compound  symmetry  case  theory  remark  result  experiment
Sc2In2Al3GaO12  R3  -  DFT-PBE  -  mean electron mass 0.37 electron masses  -
GeSb₂Se₄  R3̄m  neutral selenium interstitial, 28-atom cell, μ_i = μ_i(pure element)  BLYP  doubtful: it includes the strain energy of another functional's geometry  defect formation energy 3.77 eV  -
zinc-blende CuI  -  -  B3PW91  -  calculated band gap 2.50 eV  band gap 3.12 eV
HfTi2N3  P-3m1  -  AM05  -  density of states within about 0.4 eV of the Fermi level 0.369 states/eV per atom  -
tetragonal MoGe₂  -  titanium at the molybdenum position, substituted fraction x = 1/9  DFT-PBE  -  density of states within about 0.4 eV of the Fermi level 0.329 states/eV per atom  -
W2S3Se  Pm  sheet, 2 layers  PBE+D3(BJ)  doubtful  electron affinity 3.51 eV  -
Pt₃PdSi₄  Pm  -  DFT-PBEsol  -  density of states within about 0.4 eV of the Fermi level 0.269 states/eV per atom  -
rock-salt LaS  Fm-3m  -  DFT-PBEsol  -  density of states within about 0.2 eV of the Fermi level 0.538 states/eV per atom; mean Fermi velocity 7.339 10⁵ m/s  -
Pt  -  (001) facet, 5.9 Å slab  DFT-PBE  doubtful: it includes the strain energy of another functional's geometry  surface energy 1.96 J/m²  Pt (Fm-3m): mean surface energy 2.28 J/m² (at the melting point)
MgZnAsCl  P3m1  atomically thin sheet, 1-layer  hybrid DFT (HSE06)  doubtful  electron affinity 2.74 eV  -
Sc₄AlN₅  Immm  oxygen at the nitrogen position (site 2 of 3), 20% O-doped  DFT (r2SCAN)  -  lattice constant a 3.111 Å; lattice constant b 4.406 Å; lattice constant c 15.70 Å; mean distance from the doped site to its 6 nearest neighbours 2.258 Å; change in volume per atom -0.443 %  -
TiNbRu2  P4/mmm  (110) surface, 6.5 Å film  DFT (r2SCAN)  -  work function 4.59 eV  -
Sr₂TiSnO₆  C2/m  neutral strontium vacancy, 30-atom cell, μ_i = μ_i(pure element)  DFT-PBE  -  defect formation energy 8.55 eV  -
K4NaCl5  C2/m  neutral Li interstitial, 30-atom cell, from the pure elements  DFT (r2SCAN)  doubtful: it includes the strain energy of another functional's geometry  defect formation energy 2.01 eV  -
Ge₂Si  Pm  -  DFT-PBE  -  calculated widest gap near the Fermi level 0.359 eV; calculated gap between filled and empty levels 0.359 eV  -
loellingite FeAs₂  -  (100) facet, 13.1 Å slab  DFT (LDA)  doubtful: it includes the strain energy of another functional's geometry  surface energy 2.47 J/m²  -
TlInS₂  I222  -  PET-OMat-S (machine-learned potential)  -  energy of formation -0.34 eV per atom  -
HfZrV₂S₃Se₅  -  atomically thin sheet  DFT (r2SCAN)  -  net moment 0.19 μB per atom  -
TiOsP  P31m  neutral titanium vacancy, periodic cell with 27 atoms  DFT-PBE  -  density of states within about 0.4 eV of the Fermi level 0.454 states/eV per atom  -
Ni₂Al₅  R3̄m  -  DFT-PBE  -  lattice constant a 2.835 Å; lattice constant c 43.08 Å; density 4.192 g/cm³; mean distance to the nearest neighbour 2.522 Å; shortest distance between two atoms 2.462 Å  -
InGaN2  P3m1  neutral In-on-Ga antisite (site 1 of 4), 48-atom cell  HSE06@PBE  -  calculated widest gap near the Fermi level 1.134 eV; calculated gap between filled and empty levels 1.134 eV  In0.5Ga0.5N (alloy, wurtzite, P63mc): band gap 1.75 eV (film, 295 K, optical absorption)
BaEuSi₄  P3̄m1  neutral barium vacancy, periodic cell with 24 atoms  DFT (r2SCAN)  doubtful  net spin moment of the cell 27.89 μB  -
CdZnSeTe  P3m1  (112̄0) facet, 4.4 Å slab  PBE+D3(BJ)  doubtful: it includes the strain energy of another functional's geometry  surface energy 0.36 J/m²  -
Te  Pm3̄m  (001) facet, 12.8 Å slab  DFT-PBEsol  -  work function 4.83 eV  Te (P3121): work function 4.7 eV (polycrystal, preferred literature value)